Computed values

cerium orthophosphate in P2₁/c, #14 | r2SCAN+D3 | formation energy -3.27 eV/atom; vs lab value: formation enthalpy -1942.6 kJ/mol (monazite, 298 K)
full-Heusler Pd₂HfIn | MS2 | formation energy -0.70 eV/atom
beta-beryllium iodide | r2SCAN0 | lattice constant a 12.692 Å | lattice constant c 21.103 Å; vs lab value: a = 12.19, c = 21.325 Å (diffraction)
BiTeCl in P63mc | PBE+D3 | formation energy -0.64 eV/atom; vs lab value: formation enthalpy -165 kJ/mol, or -0.571 eV per atom (give or take 0.023, at 298 K, from vapour pressures)
Na₃VB₆O₁₃ in P2₁2₁2₁, #19 | AM05 | calculated band gap 3.57 eV
B2 TiNi in Pm-3m | PET-OMATPES (a learned potential that was trained on r2SCAN), at its own relaxed structure and not DFT's | formation energy -0.33 eV/atom; vs lab value: formation enthalpy -67.7 kJ/mol (B2, 298.15 K, calorimetry)
spinel zinc chromite | r2SCAN+U, harmonic (remark: with Born charges and ε∞ in PBEsol+U) | highest phonon at Γ with LO-TO splitting 689 cm⁻¹
CsTmCdTe₃ in Cmcm, #63 | PBE+D3 | formation energy -1.05 eV/atom